Relaxed structures from a DFT study of Ir on Ti's site in BaTiO3 (R3m)

They can include metastable forms and reference structures, such as a clean host or a free molecule. Learned potentials proposed many of the starting structures, and made any amorphous part.

A periodic cell (Ba26IrO78Ti25, charge +3, atomic moments summing to 1.8 μB), relaxed in r2SCAN with forces of up to 0.15 eV/Å left:
130
Lattice="-2.8399 11.4772 -4.6628 -8.5196 -1.6396 -9.3255 -5.6797 6.5584 9.3255" pbc="T T T"
O -9.915 4.137 -11.525
O -10.013 9.08 -11.496
Ir -11.361 9.855 -10.406
Ba -8.504 -1.609 -9.287
Ba -8.495 8.203 -9.27
O -11.366 8.266 -9.258
O -12.71 10.636 -9.295
O -10.015 10.635 -9.295
O -8.527 3.267 -9.199
O -9.976 5.791 -9.19
O -7.166 10.681 -9.204
O -14.185 13.13 -9.217
Ti -8.475 1.723 -8.205
Ti -11.363 6.433 -8.118
Ti -8.378 11.584 -8.082
Ba -8.507 4.936 -6.953
Ba -5.677 9.863 -6.965
O -8.528 -0.032 -6.86
O -9.975 2.492 -6.867
O -7.104 2.476 -6.884
O -5.685 4.898 -6.866
O -11.367 4.95 -6.904
O -12.805 7.426 -6.874
O -9.927 7.418 -6.881
O -7.123 7.409 -6.874
O -8.539 9.829 -6.882
Ba -11.36 9.85 -6.924
O -12.749 12.311 -6.908
O -9.967 12.304 -6.898
Ti -5.67 3.302 -5.876
Ti -8.538 8.206 -5.902
Ti -11.34 13.132 -5.898
Ti -11.363 3.226 -5.834
Ba -8.511 1.688 -4.609
Ba -11.364 6.573 -4.615
Ba -5.689 6.562 -4.631
Ba -14.197 11.496 -4.617
Ba -8.528 11.504 -4.619
O -12.794 13.959 -4.558
O -9.916 13.958 -4.551
O -5.699 1.616 -4.537
O -9.919 4.138 -4.545
O -7.132 4.126 -4.537
O -4.245 4.125 -4.538
O -8.523 6.553 -4.543
O -9.957 9.05 -4.539
O -7.074 9.05 -4.547
O -4.249 9.042 -4.537
O -12.747 9.059 -4.541
O -5.679 11.449 -4.524
O -11.356 11.469 -4.539
O -15.593 13.975 -4.511
Ti -8.523 4.947 -3.559
Ti -2.837 4.949 -3.561
Ti -5.769 9.842 -3.553
Ti -11.352 9.854 -3.558
Ti -14.131 14.756 -3.579
Ba -11.366 3.325 -2.289
Ba -5.671 3.325 -2.295
Ba -14.181 8.228 -2.312
Ba -8.536 8.208 -2.294
Ba -2.837 8.19 -2.271
Ba -11.342 13.134 -2.296
Ba -5.706 13.141 -2.281
O -4.282 0.824 -2.244
O -8.52 3.257 -2.208
O -2.843 3.251 -2.194
O -12.769 5.773 -2.193
O -9.969 5.771 -2.198
O -7.074 5.782 -2.206
O -4.281 5.781 -2.203
O -11.362 8.192 -2.196
O -5.669 8.208 -2.214
O -12.797 10.703 -2.201
O -9.889 10.694 -2.202
O -7.081 10.673 -2.216
O -4.186 10.714 -2.173
O -14.197 13.126 -2.201
O -8.508 13.099 -2.194
O -12.784 15.598 -2.209
Ti -11.355 6.578 -1.219
Ti -5.684 6.585 -1.226
Ti -14.185 11.507 -1.245
Ti -8.529 11.494 -1.211
Ti -2.741 1.715 -1.144
Ba -8.51 4.946 0.024
Ba -2.85 4.929 0.029
Ba -11.343 9.864 0.026
Ba -8.553 14.785 0.038
O -4.291 2.478 0.131
O -1.43 2.471 0.111
O -11.36 4.909 0.142
O -5.678 4.905 0.13
O -12.825 7.417 0.144
O -9.922 7.415 0.131
O -7.127 7.414 0.124
O -4.238 7.427 0.131
O -8.515 9.833 0.127
Ba -5.706 9.836 0.066
O -12.751 12.327 0.127
O -9.944 12.327 0.126
O -7.02 12.336 0.13
O -11.364 14.742 0.132
Ti -5.686 3.294 1.098
Ti -8.523 8.216 1.11
Ti -11.366 13.131 1.105
Ti -5.815 13.214 1.268
Ba -11.331 6.593 2.374
Ba -5.703 6.563 2.369
Ba -8.54 11.493 2.374
O -5.665 11.494 2.438
O -7.074 13.956 2.418
O -7.145 4.125 2.456
O -4.23 4.139 2.467
O -8.532 6.545 2.461
O -9.977 9.046 2.46
O -7.074 9.062 2.458
O -9.899 13.977 2.479
O -8.513 16.377 2.476
Ti -8.52 4.941 3.442
Ti -5.679 9.862 3.436
Ti -8.614 14.84 3.524
Ba -8.498 8.233 4.696
O -7.091 5.772 4.796
O -4.289 5.774 4.79
O -5.68 8.192 4.787
O -7.118 10.699 4.79
O -8.508 13.11 4.79
Ti -5.675 6.59 5.766
O -7.135 7.408 7.138

A periodic cell (Ba26IrO78Ti25, atomic moments summing to 0.9 μB), relaxed in r2SCAN:
130
Lattice="-2.8399 11.4772 -4.6628 -8.5196 -1.6396 -9.3255 -5.6797 6.5584 9.3255" pbc="T T T"
Ba -11.356 9.833 -13.955
O -9.918 4.106 -11.558
O -9.901 8.993 -11.641
Ir -11.358 9.834 -10.442
Ba -8.514 8.194 -9.332
O -8.518 3.237 -9.222
O -9.961 5.745 -9.224
O -11.35 8.183 -9.243
O -12.82 10.682 -9.234
O -9.922 10.656 -9.244
O -7.119 10.671 -9.224
O -14.205 13.104 -9.237
Ti -8.512 1.625 -8.236
Ti -11.357 6.518 -8.212
Ti -8.49 11.489 -8.212
Ba -8.514 4.912 -6.992
Ba -11.362 9.844 -6.968
Ba -5.671 9.83 -6.991
O -8.508 -0.009 -6.919
O -9.969 2.483 -6.896
O -7.078 2.466 -6.894
O -11.359 4.914 -6.916
O -5.682 4.888 -6.897
O -12.799 7.397 -6.898
O -9.918 7.397 -6.905
O -7.125 7.394 -6.898
O -8.524 9.815 -6.905
O -12.758 12.313 -6.902
O -9.965 12.309 -6.894
Ti -11.358 3.266 -5.906
Ti -5.679 3.277 -5.913
Ti -8.517 8.196 -5.912
Ti -11.373 13.124 -5.902
Ba -8.52 1.641 -4.651
Ba -11.357 6.561 -4.656
Ba -5.675 6.556 -4.665
Ba -14.194 11.487 -4.658
Ba -8.522 11.475 -4.655
O -5.686 1.6 -4.561
O -9.914 4.116 -4.574
O -7.123 4.109 -4.567
O -4.236 4.109 -4.563
O -8.515 6.534 -4.574
O -12.754 9.032 -4.569
O -9.96 9.031 -4.57
O -7.068 9.033 -4.568
O -4.283 9.016 -4.588
O -11.359 11.447 -4.566
O -5.682 11.448 -4.569
O -15.594 13.932 -4.599
O -12.799 13.951 -4.572
O -9.91 13.954 -4.567
Ti -8.521 4.92 -3.582
Ti -2.834 4.921 -3.582
Ti -11.359 9.831 -3.57
Ti -5.671 9.831 -3.575
Ti -14.237 14.779 -3.558
O -4.251 0.82 -2.25
Ba -11.355 3.282 -2.32
Ba -5.681 3.279 -2.326
Ba -14.194 8.197 -2.326
Ba -8.519 8.198 -2.331
Ba -2.833 8.21 -2.329
O -4.244 10.649 -2.261
Ba -11.364 13.119 -2.339
Ba -5.67 13.104 -2.321
O -2.843 3.242 -2.232
O -8.517 3.256 -2.241
O -12.757 5.752 -2.237
O -9.956 5.757 -2.247
O -7.071 5.754 -2.238
O -4.281 5.753 -2.233
O -11.353 8.172 -2.243
O -5.675 8.174 -2.236
O -12.801 10.661 -2.233
O -9.919 10.671 -2.235
O -7.131 10.667 -2.236
O -14.191 13.071 -2.238
O -8.518 13.092 -2.235
O -12.738 15.593 -2.239
Ti -5.679 6.553 -1.253
Ti -2.832 1.634 -1.243
Ti -11.361 6.549 -1.246
Ti -14.198 11.473 -1.248
Ti -8.518 11.475 -1.249
Ba -8.523 4.914 0
Ba -2.834 4.908 0.001
Ba -11.359 9.833 -0.002
Ba -5.683 9.838 0.004
Ba -8.523 14.758 -0.001
O -4.281 2.467 0.097
O -1.4 2.464 0.097
O -11.345 4.902 0.067
O -5.672 4.897 0.095
O -12.793 7.396 0.082
O -9.913 7.392 0.097
O -7.119 7.394 0.096
O -4.227 7.404 0.099
O -8.518 9.813 0.098
O -12.757 12.309 0.099
O -9.967 12.308 0.095
O -7.083 12.312 0.095
O -11.36 14.73 0.093
Ti -5.678 3.278 1.082
Ti -8.52 8.194 1.081
Ti -11.353 13.115 1.079
Ti -5.699 13.125 1.098
Ba -11.367 6.546 2.335
Ba -5.682 6.56 2.335
Ba -8.521 11.476 2.335
O -7.112 4.116 2.427
O -4.23 4.119 2.426
O -8.516 6.537 2.427
O -9.964 9.029 2.431
O -7.073 9.035 2.428
O -5.68 11.456 2.427
O -9.91 13.944 2.42
O -7.114 13.939 2.402
O -8.514 16.368 2.424
Ti -8.515 4.918 3.409
Ti -5.678 9.84 3.415
Ti -8.513 14.762 3.414
Ba -8.513 8.2 4.663
O -7.071 5.755 4.762
O -4.279 5.76 4.754
O -5.679 8.176 4.76
O -7.121 10.671 4.761
O -8.516 13.088 4.758
Ti -5.672 6.559 5.745
O -7.128 7.388 7.095

A periodic cell (Ba26IrO78Ti25, charge +2, atomic moments summing to 2.7 μB), relaxed in r2SCAN:
130
Lattice="-2.8399 11.4772 -4.6628 -8.5196 -1.6396 -9.3255 -5.6797 6.5584 9.3255" pbc="T T T"
Ba -11.349 9.841 -13.965
O -9.917 4.117 -11.558
O -9.989 9.044 -11.551
Ir -11.362 9.839 -10.435
O -11.366 8.243 -9.288
Ba -8.512 8.2 -9.311
O -12.745 10.639 -9.295
O -9.983 10.636 -9.297
O -14.189 13.107 -9.251
O -8.531 3.245 -9.227
O -9.972 5.769 -9.224
O -7.143 10.669 -9.232
Ti -8.492 1.685 -8.243
Ti -11.366 6.428 -8.15
Ti -8.397 11.546 -8.146
Ba -8.511 4.917 -6.984
Ba -11.358 9.84 -6.979
Ba -5.676 9.836 -7.003
O -8.532 -0.047 -6.891
O -9.972 2.476 -6.899
O -7.098 2.461 -6.907
O -11.362 4.936 -6.937
O -5.688 4.881 -6.899
O -12.798 7.408 -6.912
O -9.925 7.402 -6.913
O -7.129 7.392 -6.901
O -8.535 9.81 -6.912
O -12.749 12.304 -6.923
O -9.968 12.299 -6.915
Ti -11.361 3.21 -5.87
Ti -5.674 3.279 -5.914
Ti -8.535 8.19 -5.928
Ti -11.349 13.114 -5.929
Ba -5.688 6.545 -4.663
Ba -11.359 6.559 -4.653
Ba -14.195 11.475 -4.656
Ba -8.526 11.482 -4.656
Ba -8.513 1.647 -4.643
O -5.694 1.6 -4.567
O -9.919 4.118 -4.58
O -7.128 4.107 -4.572
O -4.236 4.109 -4.568
O -8.524 6.531 -4.574
O -12.752 9.037 -4.578
O -9.96 9.031 -4.572
O -7.067 9.033 -4.573
O -4.259 9.014 -4.586
O -5.683 11.431 -4.565
O -11.359 11.453 -4.575
O -15.588 13.941 -4.568
O -9.916 13.948 -4.576
O -12.805 13.951 -4.576
Ti -8.52 4.916 -3.591
Ti -2.835 4.934 -3.592
Ti -11.355 9.837 -3.594
Ti -5.737 9.83 -3.577
Ti -14.164 14.744 -3.601
O -4.278 0.806 -2.278
Ba -11.358 3.299 -2.325
Ba -5.676 3.296 -2.33
Ba -14.184 8.209 -2.343
Ba -8.53 8.191 -2.328
Ba -2.844 8.19 -2.31
Ba -11.353 13.116 -2.335
Ba -5.695 13.108 -2.314
O -8.521 3.248 -2.24
O -2.842 3.233 -2.231
O -12.763 5.754 -2.232
O -9.97 5.754 -2.236
O -7.074 5.758 -2.241
O -4.283 5.757 -2.235
O -11.364 8.173 -2.237
O -5.675 8.181 -2.243
O -12.806 10.68 -2.236
O -9.907 10.673 -2.24
O -7.109 10.66 -2.246
O -4.219 10.679 -2.228
O -14.204 13.102 -2.236
O -8.516 13.085 -2.231
O -12.768 15.586 -2.239
Ti -11.355 6.559 -1.252
Ti -5.684 6.559 -1.258
Ti -14.195 11.493 -1.265
Ti -2.762 1.68 -1.197
Ti -8.534 11.472 -1.25
Ba -8.513 4.927 -0.006
Ba -2.849 4.907 -0.004
Ba -11.35 9.839 -0.005
Ba -5.695 9.83 0.016
Ba -8.551 14.764 0
O -4.29 2.463 0.094
O -1.425 2.459 0.083
O -11.359 4.892 0.102
O -5.675 4.891 0.096
O -12.822 7.397 0.108
O -9.922 7.395 0.095
O -7.125 7.394 0.092
O -4.233 7.409 0.1
O -8.519 9.816 0.093
O -12.763 12.307 0.095
O -9.963 12.309 0.094
O -7.05 12.318 0.097
O -11.366 14.724 0.094
Ti -5.687 3.274 1.072
Ti -8.523 8.197 1.073
Ti -11.372 13.116 1.072
Ti -5.796 13.167 1.195
Ba -11.347 6.563 2.345
Ba -5.698 6.551 2.333
Ba -8.537 11.473 2.336
O -7.131 4.112 2.425
O -4.226 4.126 2.434
O -8.523 6.532 2.427
O -9.971 9.029 2.427
O -7.069 9.043 2.422
O -5.665 11.465 2.405
O -9.896 13.949 2.432
O -7.068 13.929 2.375
O -8.508 16.356 2.434
Ti -8.522 4.921 3.402
Ti -5.677 9.843 3.406
Ti -8.59 14.805 3.472
Ba -8.498 8.213 4.655
O -7.078 5.758 4.762
O -4.281 5.757 4.754
O -5.675 8.175 4.754
O -7.118 10.679 4.753
O -8.508 13.09 4.75
Ti -5.669 6.57 5.735
O -7.134 7.389 7.1

A periodic cell (Ba26IrO78Ti25, charge +4, atomic moments summing to 1 μB), relaxed in r2SCAN with forces of up to 0.12 eV/Å left:
130
Lattice="-2.8399 11.4772 -4.6628 -8.5196 -1.6396 -9.3255 -5.6797 6.5584 9.3255" pbc="T T T"
O -9.916 4.152 -11.499
O -10.019 9.091 -11.463
Ir -11.365 9.867 -10.37
Ba -8.51 -1.599 -9.251
O -12.716 10.647 -9.259
O -10.02 10.646 -9.26
O -8.53 3.281 -9.173
O -9.979 5.8 -9.164
Ba -8.507 8.211 -9.24
O -11.371 8.268 -9.223
O -7.169 10.693 -9.175
O -14.189 13.134 -9.188
Ti -8.478 1.735 -8.18
Ti -11.37 6.446 -8.092
Ti -8.381 11.595 -8.049
O -7.106 2.493 -6.854
Ba -8.52 4.946 -6.923
O -11.367 4.962 -6.877
O -9.93 7.43 -6.852
O -8.541 9.843 -6.859
Ba -11.363 9.858 -6.898
Ba -5.68 9.875 -6.927
O -12.75 12.317 -6.88
O -9.967 12.314 -6.877
O -8.534 -0.021 -6.829
O -9.977 2.502 -6.839
O -5.688 4.917 -6.842
O -12.804 7.436 -6.847
O -7.126 7.423 -6.845
Ti -8.548 8.215 -5.869
Ti -11.341 13.139 -5.873
Ti -11.362 3.235 -5.812
Ti -5.678 3.308 -5.842
Ba -8.518 1.695 -4.587
Ba -11.367 6.58 -4.589
Ba -5.693 6.577 -4.595
Ba -14.203 11.501 -4.589
Ba -8.526 11.514 -4.59
O -5.701 1.631 -4.512
O -9.922 4.147 -4.515
O -7.131 4.138 -4.514
O -4.242 4.146 -4.51
O -8.525 6.563 -4.518
O -12.753 9.065 -4.515
O -9.961 9.06 -4.513
O -7.076 9.062 -4.517
O -4.257 9.055 -4.507
O -11.357 11.476 -4.516
O -5.684 11.463 -4.494
O -15.59 13.988 -4.484
O -12.797 13.968 -4.534
O -9.92 13.968 -4.525
Ti -8.529 4.952 -3.531
Ti -2.837 4.956 -3.533
Ti -11.359 9.861 -3.531
Ti -5.774 9.854 -3.518
Ti -14.127 14.757 -3.547
Ba -11.37 3.331 -2.264
Ba -5.671 3.339 -2.265
Ba -14.184 8.24 -2.279
Ba -8.534 8.215 -2.266
Ba -11.346 13.138 -2.268
Ba -5.704 13.154 -2.253
O -4.286 0.837 -2.221
O -8.518 3.266 -2.185
O -2.845 3.267 -2.168
O -12.771 5.784 -2.166
O -9.971 5.779 -2.175
O -7.076 5.79 -2.179
O -4.285 5.794 -2.174
O -11.363 8.2 -2.175
O -5.676 8.222 -2.182
Ba -2.843 8.202 -2.244
O -12.807 10.714 -2.175
O -9.895 10.702 -2.176
O -7.089 10.689 -2.182
O -14.201 13.14 -2.18
O -8.515 13.114 -2.166
O -12.791 15.611 -2.184
O -4.192 10.724 -2.138
Ti -11.353 6.582 -1.188
Ti -5.685 6.594 -1.197
Ti -14.199 11.519 -1.21
Ti -8.533 11.504 -1.176
Ti -2.738 1.726 -1.115
O -1.431 2.488 0.138
Ba -2.851 4.942 0.061
Ba -8.508 4.952 0.052
Ba -5.703 9.849 0.094
Ba -11.349 9.87 0.055
Ba -8.551 14.797 0.072
O -4.293 2.493 0.16
O -11.36 4.921 0.167
O -5.683 4.918 0.16
O -12.828 7.43 0.171
O -9.925 7.423 0.159
O -7.129 7.428 0.157
O -4.238 7.437 0.159
O -8.518 9.846 0.157
O -12.755 12.344 0.157
O -9.952 12.342 0.159
O -7.029 12.344 0.16
O -11.369 14.761 0.156
Ti -5.686 3.301 1.129
Ti -8.521 8.222 1.145
Ti -11.378 13.136 1.143
Ti -5.816 13.22 1.295
Ba -11.345 6.601 2.406
Ba -5.695 6.576 2.402
Ba -8.54 11.506 2.409
O -7.073 13.964 2.443
O -7.148 4.139 2.488
O -4.235 4.148 2.496
O -8.534 6.562 2.488
O -9.979 9.06 2.49
O -7.078 9.071 2.486
O -5.668 11.497 2.464
O -9.899 13.994 2.509
O -8.519 16.391 2.503
Ti -8.523 4.944 3.478
Ti -5.676 9.866 3.468
Ti -8.614 14.845 3.559
Ba -8.502 8.249 4.731
O -7.098 5.786 4.821
O -4.295 5.786 4.82
O -5.684 8.203 4.817
O -7.124 10.709 4.818
O -8.512 13.125 4.814
Ti -5.675 6.593 5.8
O -7.139 7.42 7.166

A periodic cell (Ba12IrO36Ti11, charge +5), relaxed in HSE06 with forces of up to 0.21 eV/Å left:
60
Lattice="-5.6797 6.5584 -4.6628 2.8399 8.198 4.6628 5.6797 6.5584 -4.6628" pbc="T T T"
O -2.846 9.81 -6.882
O 1.431 17.223 -6.911
O 2.845 9.801 -6.846
O -1.302 12.366 -6.808
O 1.295 12.374 -6.809
O -0.014 14.606 -6.818
Ti 2.847 8.349 -5.763
Ir -0.007 13.115 -5.767
O 0.013 11.62 -4.7
O -1.293 13.849 -4.687
O 1.283 13.875 -4.708
O 1.417 9.043 -4.589
O 4.261 9.025 -4.58
Ba -2.87 11.435 -4.635
Ba 2.883 11.488 -4.627
O 4.196 13.965 -4.565
O 2.817 16.328 -4.558
O -2.836 6.518 -4.527
O 2.844 6.522 -4.531
O -1.341 9.083 -4.54
Ti 5.703 9.94 -3.625
Ti -0.029 9.65 -3.419
Ti 3.044 14.865 -3.446
Ba -2.809 8.227 -2.33
O 0.008 8.209 -2.276
Ba 2.805 8.219 -2.308
O -1.423 10.678 -2.261
O 1.447 10.675 -2.282
O 4.239 10.65 -2.267
Ba -0.003 13.127 -2.265
O 2.818 13.068 -2.278
Ba 5.693 13.131 -2.32
O 4.261 15.582 -2.272
Ba 2.827 17.989 -2.35
O -1.383 5.764 -2.216
O 1.381 5.771 -2.221
O -2.816 13.055 -2.23
O -1.378 15.568 -2.243
O 1.376 15.579 -2.243
Ti 0.004 6.477 -1.259
Ti -2.845 11.487 -1.277
Ti 2.844 11.469 -1.341
Ti -0.003 16.373 -1.306
Ba -0.004 9.871 0.004
Ba 5.682 9.9 0.028
Ba 2.841 14.741 -0.022
O 1.344 2.492 0.145
O -0.002 4.91 0.067
O 1.491 7.39 0.109
O 2.868 9.757 0.096
O -1.373 12.321 0.141
O 1.402 12.3 0.069
O 4.283 12.305 0.055
O 7.066 12.324 0.119
Ti 0.082 13.083 1.002
Ti 5.608 13.079 0.991
Ti 2.644 8.318 1.207
Ba 2.861 11.468 2.309
O 1.422 9.022 2.393
Ba 2.842 8.186 4.625

A periodic cell (Ba12IrO36Ti11, charge +4, net moment 1 μB), relaxed in HSE06 with forces of up to 0.11 eV/Å left:
60
Lattice="-5.6797 6.5584 -4.6628 2.8399 8.198 4.6628 5.6797 6.5584 -4.6628" pbc="T T T"
O -2.842 9.813 -6.884
O 1.429 17.218 -6.913
O 2.853 9.785 -6.846
O -1.3 12.358 -6.811
O 1.327 12.35 -6.832
O -0.01 14.637 -6.843
Ti 2.848 8.341 -5.762
Ir -0.002 13.111 -5.768
O 0.009 11.582 -4.67
O -1.321 13.867 -4.67
O 1.289 13.869 -4.702
O 1.427 9.024 -4.589
O 4.265 9.021 -4.58
Ba -2.857 11.452 -4.634
Ba 2.867 11.492 -4.635
O 4.201 13.965 -4.562
O 2.817 16.324 -4.553
O -2.831 6.525 -4.542
O 2.85 6.511 -4.529
O -1.339 9.079 -4.541
O 1.385 18.873 -4.546
Ti 5.717 9.921 -3.626
Ti -0.03 9.671 -3.435
Ti 3.04 14.866 -3.448
Ba -2.83 8.214 -2.328
O 0.009 8.219 -2.278
Ba 2.823 8.215 -2.298
O 1.444 10.678 -2.276
O 4.228 10.665 -2.262
Ba -0.011 13.119 -2.285
O 2.813 13.076 -2.271
Ba 5.695 13.13 -2.324
O 4.262 15.577 -2.27
Ba 2.835 18.009 -2.337
O -1.379 5.772 -2.215
O 1.38 5.774 -2.217
O -1.431 10.67 -2.249
O -2.823 13.048 -2.22
O -1.378 15.573 -2.248
O 1.378 15.583 -2.245
Ti 0.005 6.489 -1.257
Ti -2.848 11.485 -1.275
Ti 2.84 11.473 -1.338
Ti -0.003 16.377 -1.315
Ba -0.002 9.875 0.005
Ba 5.676 9.877 0.009
Ba -2.833 14.749 -0.017
Ba 2.84 14.739 -0.017
O 1.352 2.499 0.123
O -0.003 4.908 0.072
O 1.485 7.393 0.109
O 2.849 9.777 0.102
O -1.378 12.32 0.137
O 1.392 12.311 0.082
O 4.281 12.305 0.062
Ti 0.06 13.104 1.003
Ti 5.615 13.071 0.993
Ti 2.659 8.317 1.19
Ba 2.854 11.475 2.31
O 1.433 9.012 2.392

A periodic cell (Ba12IrO36Ti11, charge +3, net moment 2 μB), relaxed in HSE06 with forces of up to 0.12 eV/Å left:
60
Lattice="-5.6797 6.5584 -4.6628 2.8399 8.198 4.6628 5.6797 6.5584 -4.6628" pbc="T T T"
Ba 0.001 13.117 -9.311
Ba -0.012 9.836 -6.989
O -2.844 9.802 -6.882
O 2.846 9.784 -6.856
O -0.007 14.676 -6.869
O 1.439 17.235 -6.912
O -1.321 12.346 -6.827
O 1.327 12.349 -6.827
Ti 2.841 8.336 -5.773
Ir 0 13.114 -5.764
Ba -2.841 11.46 -4.651
O -1.319 13.865 -4.665
O 1.32 13.881 -4.675
O 1.423 9.016 -4.595
O 4.258 9.023 -4.597
O 0.011 11.526 -4.632
Ba 2.846 11.502 -4.635
O 4.203 13.971 -4.564
O 2.827 16.341 -4.552
O 1.388 18.877 -4.55
O -2.833 6.525 -4.539
O 2.839 6.511 -4.548
O -1.35 9.052 -4.541
Ti 5.712 9.896 -3.614
Ti -0.041 9.7 -3.477
Ti 3.016 14.867 -3.471
Ba -2.849 8.21 -2.317
O 0.009 8.223 -2.279
Ba 2.845 8.203 -2.301
O 1.458 10.67 -2.253
O 4.233 10.666 -2.255
Ba 0.001 13.111 -2.318
O 2.827 13.071 -2.252
Ba 5.686 13.127 -2.33
O 4.253 15.575 -2.278
O -1.381 5.773 -2.213
O 1.376 5.778 -2.217
O -1.435 10.672 -2.249
O -2.819 13.06 -2.223
O -1.38 15.57 -2.241
O 1.378 15.582 -2.246
Ti 0.001 6.504 -1.262
Ti -2.846 11.491 -1.283
Ti 2.844 11.468 -1.327
Ti -0.004 16.373 -1.313
Ba -0.002 9.871 -0.006
Ba 5.684 9.851 -0.005
Ba 2.843 14.741 -0.016
O 1.353 2.499 0.118
O -0.006 4.9 0.081
O 1.483 7.397 0.111
O 2.857 9.774 0.113
O -1.377 12.322 0.134
O 1.392 12.312 0.093
O 4.29 12.306 0.08
Ti 0.051 13.107 1.006
Ti 5.634 13.081 1.002
Ti 2.666 8.308 1.195
Ba 2.856 11.48 2.318
O 1.431 9.011 2.391

A periodic cell (Ba12IrO36Ti11, charge +2, net moment 3 μB), relaxed in HSE06 with forces of up to 0.16 eV/Å left:
60
Lattice="-5.6797 6.5584 -4.6628 2.8399 8.198 4.6628 5.6797 6.5584 -4.6628" pbc="T T T"
Ba 0.007 13.109 -9.309
Ba -0.008 9.848 -6.994
O -2.846 9.814 -6.881
O 2.847 9.776 -6.864
O 1.445 17.239 -6.894
O -1.346 12.343 -6.838
O 1.356 12.338 -6.835
O 0 14.678 -6.842
Ir 0.003 13.118 -5.752
Ba -2.831 11.471 -4.661
Ba 2.834 11.48 -4.654
Ba 0.007 16.398 -4.665
O 2.84 6.52 -4.554
O 1.388 9.034 -4.575
O 4.287 9.027 -4.57
O 0.007 11.529 -4.602
O -1.378 13.916 -4.598
O 1.386 13.921 -4.6
O 4.212 13.977 -4.56
O -2.835 6.524 -4.537
O -1.36 9.061 -4.541
O 2.833 16.34 -4.546
Ti 5.68 9.889 -3.64
Ti -0.002 9.712 -3.527
Ti 2.94 14.818 -3.543
Ba -2.858 8.204 -2.334
O 0.003 8.21 -2.267
Ba 2.855 8.191 -2.327
Ba -0.003 13.119 -2.32
Ba 5.683 13.114 -2.335
O 4.274 15.577 -2.258
O -1.382 5.77 -2.216
O 1.375 5.781 -2.223
O -1.45 10.683 -2.232
O 1.461 10.672 -2.237
O 4.234 10.666 -2.24
O -2.835 13.079 -2.223
O 2.839 13.071 -2.237
O -1.382 15.595 -2.221
O 1.38 15.601 -2.225
Ti -0.002 6.521 -1.289
Ti -2.842 11.487 -1.297
Ti 2.844 11.469 -1.318
Ti -0.007 16.389 -1.294
Ti 5.69 16.428 -1.24
Ba -0.003 9.865 -0.021
Ba 2.838 14.737 -0.032
O 1.366 2.497 0.126
O -0.005 4.906 0.083
O 1.471 7.409 0.114
O 2.854 9.777 0.117
O -1.379 12.318 0.132
O 1.388 12.313 0.107
O 4.297 12.311 0.097
O 7.064 12.32 0.117
Ti 0.032 13.106 1.016
Ti 5.651 13.083 1.018
Ti 2.742 8.253 1.124
Ba 2.85 11.472 2.315
O 1.412 9.019 2.404

A periodic cell (Ba12IrO36Ti11, charge +1, net moment 2 μB), relaxed in HSE06 with forces of up to 0.35 eV/Å left:
60
Lattice="-5.6797 6.5584 -4.6628 2.8399 8.198 4.6628 5.6797 6.5584 -4.6628" pbc="T T T"
Ba -0.002 13.117 -9.282
Ba 0.002 9.864 -6.991
O -2.838 9.824 -6.886
O 2.843 9.752 -6.867
O 1.424 12.313 -6.897
O 0.016 14.75 -6.904
O 1.452 17.244 -6.888
O -1.325 12.35 -6.814
Ir 0.017 13.125 -5.768
Ba -2.841 11.465 -4.655
Ba 2.85 11.473 -4.68
O -2.832 6.534 -4.566
O 1.393 9.017 -4.564
O 4.286 9.024 -4.58
O 0.022 11.463 -4.567
O 1.365 13.908 -4.617
O -1.425 13.959 -4.569
O 2.839 6.507 -4.543
O -1.368 9.049 -4.545
O 4.2 13.964 -4.546
O 2.829 16.336 -4.535
Ti 0.006 9.775 -3.586
Ti 5.693 9.823 -3.613
Ti 2.945 14.82 -3.525
Ba -2.857 8.198 -2.33
Ba 2.866 8.194 -2.343
Ba -0.007 13.115 -2.317
Ba 5.691 13.104 -2.349
O 4.259 15.564 -2.257
O -1.366 5.77 -2.215
O 1.393 5.767 -2.215
O 0.009 8.191 -2.244
O -1.456 10.685 -2.219
O 1.452 10.674 -2.229
O 4.21 10.689 -2.231
O -2.835 13.083 -2.213
O 2.814 13.082 -2.236
O -1.386 15.604 -2.221
O 1.376 15.598 -2.239
Ti 0.01 6.542 -1.287
Ti -2.838 11.489 -1.286
Ti 2.828 11.474 -1.301
Ti -0.009 16.394 -1.297
Ti 5.711 16.406 -1.249
Ba 5.684 9.84 -0.022
Ba 0.006 9.858 -0.021
Ba 2.829 14.753 -0.013
O 1.388 2.499 0.094
O 0 4.883 0.104
O 1.467 7.405 0.115
O 2.833 9.799 0.119
O -1.389 12.317 0.121
O 1.367 12.329 0.123
O 4.286 12.316 0.097
O 7.061 12.318 0.124
Ti -0.018 13.146 1.047
Ti 5.641 13.078 1.027
Ti 2.798 8.224 1.074
Ba 2.834 11.478 2.32
O 1.399 9.014 2.424
